DFT (PBE) predicts that rock-salt EuS (Fm-3m) has a cell length a of 5.835 Å. When it is measured, a = 5.968 Å (rocksalt, 298.15 K).